Computed values

r²SCAN gives Ta₄AlC₃ MAX phase a formation energy per atom of -0.7 eV per atom. HSE06, corrected for spin-orbit coupling gives RbAuI₃ (C2/m, No. 12) a formation energy per atom of -0.7 eV per atom. optB86b-vdW predicts that WAl4 (Cm) has a formation energy per atom of -0.1 eV per atom. rev-vdW-DF2 gives WCl6 (R-3) a formation energy per atom of -1.0 eV per atom. When it is measured, the formation enthalpy is -598.3 kJ/mol (298 K). MS2 gives β-NaFeO2-type lithium indium disulfide a formation energy per atom of -1.0 eV per atom. GGA-PBE predicts that NaBaP3O9 (P212121) has a formation energy per atom of -2.4 eV per atom. r2SCANh predicts that rock-salt CaTe (Fm-3m) has a formation energy per atom of -2.0 eV per atom. Measurements on CaTe (Fm-3m) find a formation enthalpy of -63 kcal/mol. r²SCAN predicts that LuAg2 (I4/mmm) has a formation energy per atom of -0.3 eV per atom. vdW-DF-cx predicts that La₄Cu₆MnS₁₀ (P1̄, No. 2) has a formation energy per atom of -1.3 eV per atom. DFT-LDA gives cubic sodium wolframate a formation energy per atom of -2.4 eV per atom. Measurements on Na2WO4 (Fd-3m) find a formation enthalpy of -370.2 kcal/mol (298 K). r2SCAN0 predicts that pyrite-type manganese diselenide has a formation energy per atom of -0.8 eV per atom. In experiments on it, the formation enthalpy is -40 kcal/mol. GGA-PBEsol gives LaCu₂ (P6/mmm, No. 191) a formation energy per atom of -0.2 eV per atom. r²SCAN gives Rb₃Ti₃O(PO₄)₃(P₂O₇) (Pca2₁, No. 29) a formation energy per atom of -2.8 eV per atom. revPBE+D3 predicts that Ni2Mo3O8 (P63mc) (remark: D3 may have made this false) has a formation energy per atom of -1.4 eV per atom. r2SCAN+rVV10 gives RbPSe₆ (Pca2₁, No. 29) a formation energy per atom of -0.4 eV per atom. HSE06+D3 gives RbPb₂Br₅ (I4/mcm, No. 140) a formation energy per atom of -1.3 eV per atom. rev-vdW-DF2 predicts that copper(II) metaarsenite (CuAs₂O₄) (P4₂/mbc, No. 135) has a formation energy per atom of -1.1 eV per atom. revPBE gives Cu₂CdSiS₄ (Pmn2₁, No. 31) a formation energy per atom of -0.5 eV per atom. GGA-PBEsol predicts that CaTa₄O₁₁ (P6₃22, No. 182) has a formation energy per atom of -3.0 eV per atom. vdW-DF-cx gives TiCl4 (P21/c) a formation energy per atom of -1.7 eV per atom. vdW-DF2 gives η-AuSn4 (Ccce) a formation energy per atom of 0.0 eV per atom. Experiment gives AuSn4 (phase not stated) a formation enthalpy of -9.25 kcal/mol (298.15 K). GGA-PBEsol gives V₂GeC (P6₃/mmc, No. 194) a formation energy per atom of -0.6 eV per atom. GGA-PBEsol gives dimanganese silicate (Mn₂SiO₄) (Pnma, No. 62) a formation energy per atom of -1.9 eV per atom. When it is measured, the formation enthalpy is -1730.5 kJ/mol (298 K). GGA-PBE predicts that KGaSnSe4 (I222) has a formation energy per atom of -0.7 eV per atom. r2SCAN+rVV10 predicts that Ca10Ge16B6O51 (Pba2) has a formation energy per atom of -2.5 eV per atom. rev-vdW-DF2 gives Hf₃Si₂ (P4/mbm, No. 127) a formation energy per atom of -0.8 eV per atom. DFT-LDA gives α-copper(I) gallium oxide a formation energy per atom of -1.6 eV per atom. revPBE+D3 predicts that CsBiGeS4 (P21/c) has a formation energy per atom of -0.7 eV per atom. GGA-PBEsol predicts that boron trisulfide-I has a formation energy per atom of -0.4 eV per atom. As measured, B2S3 (P21/c) has a formation enthalpy of -60.3 kcal/mol (298.15 K, crystalline). GGA-PBEsol predicts that Ni2TiSn (Fm-3m) has a formation energy per atom of -0.5 eV per atom. In the lab, Ni2TiSn (Fm-3m) shows a formation enthalpy of -187 kJ/mol (298 K, direct reaction calorimetry). rVV10 predicts that FeB-type hafnium monosilicide has a formation energy per atom of -0.7 eV per atom. As measured, it has a formation enthalpy of -142 kJ/mol (298 K). BEEF-vdW gives tantalum(IV) chloride (TaCl₄) (C2/m, No. 12) a formation energy per atom of -1.4 eV per atom. Experimentally, it has a formation enthalpy of -705 kJ/mol (monoclinic, 298 K).